Q: What does PBE give for orthorhombic GeSi2O6 in C222, no. 21?
A: The mass per unit volume is 2.793 g/cm³, the average nearest-neighbor distance is 1.636 Å, the cell length a is 5.162 Å, the lattice constant b is 9.096 Å, the unit cell dimension c is 5.693 Å and the Ge-site bond length averaged over the 4 nearest neighbours is 1.744 Å.

Q: What does r²SCAN+rVV10 give for hexagonal tantalum(IV) selenide in P63/mmc, no. 194 ((0001) biaxial strain, ε = +1.5%)?
A: The average DOS within approximately ±0.2 eV of the Fermi level is 0.787 states/eV per atom, the E(ε) − E(0) is 6.829 meV per atom and the mean biaxial stress (tension positive) is 3.163 GPa.

Q: What does PBEsol give for Ta2CSi in R-3m?
A: The average DOS within approximately ±0.2 eV of the Fermi level is 0.660 states/eV per atom and the mean carrier speed at the Fermi energy is 5.114 10⁵ m/s.

Q: What does PBEsol give for tetragonal CoNi2Al3 intermetallic in P4/mmm, no. 123?
A: The V/N is 12 A^3/atom.

Q: What does PET-OMat-S (machine-learned potential) give for a nanosheet of platinum ditelluride?
A: The mean in-plane stiffness (2D Young's modulus) is 52.93 N/m.

Q: What does r²SCAN give for Al2Te3 in P61?
A: The theoretical bandgap energy is 1.5 eV.
In the lab, Al2Te3 (phase not stated) shows a band gap of 2.4 eV.

Task: estimate the PBEsol result for tetragonal calcium lead tin oxide Ca2PbSnO6 in P4/mmm, no. 123.
Answer: average DOS within approximately ±0.2 eV of the Fermi level 0.015 states/eV per atom

Q: What does PBE give for Pd3Au3Sb2 in R-3m?
A: The mass per unit volume is 12.86 g/cm³, the average nearest-neighbor distance is 2.783 Å, the cell length a is 4.617 Å, the unit cell dimension c is 24.20 Å and the Sb-site bond length averaged over the 10 nearest neighbours is 2.924 Å.

Task: estimate the PBEsol result for hexagonal MgAuGa intermetallic in P-62m, no. 189 ((11-20) biaxial strain, ε = +1%).
Answer: V/N 18 A^3/atom
Experiment gives unstrained MgAuGa (P-62m) a volume of 17.62 Å³/atom (296 K, diffraction).

Q: What does r²SCAN+rVV10 give for hexagonal SiC11 in P-6m2, no. 187 (remark: doubtful: it includes the strain energy of another functional's geometry)?
A: The formation energy per atom is 0.5 eV per atom.

Q: What does PBE+D3(BJ) give for hexagonal ReVS2Te2 in P-6m2, no. 187 (using the MoReS2Te2 cell parameters)?
A: The average nearest-neighbor distance is 2.543 Å and the V-site bond length averaged over the 6 nearest neighbours is 2.372 Å.

Q: What does AM05 give for tetragonal Fe2Pt2Pd3 intermetallic in I4/mmm, no. 139?
A: The net magnetic moment μ is 1.0 μB/atom.

Q: What does PBEsol give for tetragonal zirconium silicon sulfide in P4/nmm, no. 129 ((001) in-plane biaxial strain of +2.4%, no out-of-plane cell relaxation)?
A: The lowest ω_opt(Γ) (< 0 if imaginary) is 122.8 cm⁻¹.

Q: What does AM05 give for tetragonal lanthanum iron scandium oxide La2FeScO6 in P4/mmm, no. 123 (external pressure of 20 GPa)?
A: The average DOS within approximately ±0.2 eV of the Fermi level is 0.317 states/eV per atom, the spin polarisation of the electronic states near the Fermi level is -77.45 % and the maximum local spin moment is 2.034 μB.

Task: estimate the SevenNet-l3i5 (machine-learned potential) result for Zr2Si2SO7 in Cm.
Answer: formation energy per atom -2.7 eV per atom

Task: estimate the r²SCAN+D3(BJ) result for orthorhombic disodium peroxide in Immm, no. 71 ((010) biaxial strain, ε = -3.6%).
Answer: V/N 12 A^3/atom
In the lab, unstrained NaO (P-62m) shows a volume of 12.48 Å³/atom (diffraction).

Q: What does vdW-DF-cx give for orthorhombic Ag3Cu3Bi2 intermetallic in Pmm2, no. 25?
A: The average DOS within approximately ±0.2 eV of the Fermi level is 0.380 states/eV per atom.

Task: estimate the PBE result for tetragonal lanthanum iron platinum germanide LaFePtGe2 in I-4m2, no. 119 ((001) biaxial strain, ε = -3%).
Answer: V/N 19 A^3/atom

Q: What does PBEsol give for anatase titanium(IV) oxide in I41/amd, no. 141 ((100) biaxial strain, ε = +1.5%)?
A: The electron band mass is 0.59 m_0.
When unstrained TiO2 (anatase, I41/amd) is measured, the electron mass is 1 m_e (smallest effective mass, slightly oxygen-deficient).

Q: What does PW91 give for zinc-blende gallium bismide (+1% strain along [110], no Poisson relaxation)?
A: The average DOS within approximately ±0.2 eV of the Fermi level is 0.098 states/eV per atom.

Q: What does PBEsol give for rhombohedral magnesium cadmium tin oxide MgCdSn2O6 in R3, no. 146 ((10-10) biaxial strain, ε = +0.75%)?
A: The V/N is 12 A^3/atom.

Q: What does PET-OMAD-S (machine-learned potential) give for trigonal magnesium thallium carbide MgTl2C2 in P-3m1, no. 164?
A: The bulk modulus is 62 GPa.

Q: What does PBE give for cubic sodium yttrium gold bromide Na2YAuBr6 in Fm-3m, no. 225?
A: The mass per unit volume is 3.821 g/cm³, the average nearest-neighbor distance is 3.020 Å, the cell length a is 11.21 Å and the Br-site bond length averaged over the 2 nearest neighbours is 2.804 Å.

Q: What does SevenNet-0 (machine-learned potential) give for hexagonal Fe2CoPd intermetallic in P-6m2, no. 187?
A: The bulk modulus is 183 GPa.